Simulation summary

crystal  space group  system  functional  remark  result  observed
In5Ga3Te8  C2  -  LDA  doubtful: the cell may not be fully relaxed  calculated direct band gap 0.438 eV  -
YHf2Zr  Pmm2  +3.6% uniaxial strain along [001]  PET-MAD-S 1.6 (machine-learned potential)  -  lowest optical-branch frequency at the BZ center (negative for an imaginary mode) 69.28 cm^-1  -
Sn2Ge3S2Te3  Cm  -0.8% uniaxial strain along [010]  PBE0@PBE  -  calculated Eg 1.28 eV  -
HfZrNi6  P-6m2  +2% axial strain in the [11-20] direction  PBE  -  density of states within about 0.2 eV of the Fermi energy 0.267 states/eV per atom; energy difference ΔE with respect to the unstrained lattice 3.124 meV atom⁻¹  -
Li4Cl3Br  Cmmm  -3% uniaxial strain along [100]  vdW-DF2  -  energy difference ΔE with respect to the unstrained lattice 3.014 meV atom⁻¹; applied uniaxial stress (σ > 0 for tension) -1.763 GPa  -
SrAgMnAs2  I-4m2  with the lattice vectors of SrCuMnAs2  LAK  -  density of states within about 0.2 eV of the Fermi energy 0.247 states/eV per atom; DOS spin polarization near EF 73.92 %; largest local magnetic moment (spin contribution) 4.031 μ_B  -
Cs2TiWBr6  P-3m1  -  PET-MAD-S 1.6 (machine-learned potential)  without LO-TO splitting  highest-frequency Γ mode without LO–TO splitting 225 cm^-1  -
CaHgF3  R3c  -  PET-MAD-S 1.6 (machine-learned potential)  without LO-TO splitting  highest-frequency Γ mode without LO–TO splitting 416 cm^-1  -
ZnAl2S4 (zinc thioaluminate)  -  nanosheet  PBE+D3  -  ionization potential (IP) 5.12 eV  -
WCo2Al  Fm-3m  magnetic moments reversed on every other (111) plane  PBEsol  -  theoretical density 11.09 g/cm3; average distance from each atom to its closest neighbor 2.519 angstrom  -
Ag2CO3 (silver carbonate)  C2/m  -  HSE06@PBE  -  calculated Eg 1.91 eV  Ag2CO3 (monoclinic, P21/m): band gap 2.5 eV
CoAgRu  I4mm  -  PBEsol  -  magnetic moment per atom 0.06 μ_B/atom  -
NiCuAl2  P2/m  -  PBE  doubtful: it includes the strain energy of another functional's geometry  ΔHf -0.26 eV atom⁻¹  -
YScAl2O6  P-3m1  -  r²SCAN  -  electron band mass 0.43 m0  -
Ca2MnNiO6  P4/mmm  -  RPBE  doubtful: it includes the strain energy of another functional's geometry  ΔHf -1.83 eV atom⁻¹  -
AlB3As4  Amm2  -  rVV10  -  cell volume per atom 20.9 A^3/atom  -
HfSiC2  P6_3mc  pressure: 10 GPa  PBEsol  doubtful  average high-frequency dielectric constant 13.34; direction-averaged n(0) 3.652  -
NaFeSe2O8  C2/m  -  PBE+U  -  calculated band gap on the k-point mesh, which may exceed the true gap (0 if below 0.1 eV) 1.97 eV  -
GaSc4N5  R3m  -  PBE  -  cell volume per atom 14.0 A^3/atom  -
TiNbRh4Al2  Pmm2  -  PBEsol  -  ΔHf -0.63 eV atom⁻¹  -
BaSrMoWO8  I-4  with the lattice vectors of BaCaMoWO8  r²SCAN  -  electron band mass 2.38 m0  -
MoSSe  P-3m1  -  r2SCAN+rVV10  -  calculated Eg 0.67 eV  MoSSe (P3m1): optical gap 1.78 eV (film, 1 layer, 0 K, photoluminescence of the neutral exciton)
Li2PdAl  F-43m  -  revPBE  -  ΔHf -0.51 eV atom⁻¹  -
beta-zinc pyrovanadate  C2/m  -  PET-MAD-S 1.6 (machine-learned potential)  doubtful: it relaxed to a cell whose proportions differ from the given one's by over 8%  cell volume per atom 12.1 A^3/atom  volume 12.71 Å³/atom (diffraction)
zinc-blende SiGe  F-43m  -  r²SCAN  -  B0 84 GPa  -
wurtzite zinc sulfide  P6_3mc  -  PBEsol  -  G_VRH 33.69 GPa; E_Hill 88.36 GPa; second-order elastic constant C11 125.3 GPa; second-order elastic constant C12 59.33 GPa; second-order elastic constant C13 46.18 GPa  shear modulus 33.3 GPa (single crystal), Young's modulus 87.3 GPa (single crystal), C11 122 GPa (single crystal, ultrasonic), C12 59 GPa (single crystal, ultrasonic), C13 50.9 GPa
SrPSe3  P2_1/c  under biaxial strain of -1.5% in the (001) plane  HSE06@PBE  -  calculated Eg 3.09 eV  -
cubic cesium lead chloride  Pm-3m  -  r2SCAN+D3(BJ)  -  cell volume per atom 35.7 A^3/atom  volume 35.22 Å³/atom (diffraction)
cubic perovskite CsCdF3  Pm-3m  -0.8% biaxial strain in the (001) plane  PBEsol  -  theoretical density 5.725 g/cm3; average distance from each atom to its closest neighbor 2.400 angstrom; shortest center-to-vertex distance in the Cd coordination polyhedron 2.211 angstrom; distance from Cd to its farthest first-shell neighbor 2.242 angstrom; out-of-plane strain normal to (001) 0.598 %  unstrained CsCdF3 (perovskite (cubic), Pm-3m): density 5.639 g/cm³ (298 K, X-ray)
CuPt-ordered In2AsSb  R3m  -  r²SCAN  doubtful: it includes the strain energy of another functional's geometry  ΔHf -0.30 eV atom⁻¹  -
Cs2SiP2  Ibam  -1% axial strain in the [010] direction  PBEsol  -  cell volume per atom 31.7 A^3/atom  unstrained Cs2SiP2 (Ibam): volume 32.66 Å³/atom (diffraction)
rocksalt tantalum carbide  -  -  MS2  -  cell volume per atom 11.0 A^3/atom  volume 11.04 Å³/atom (diffraction)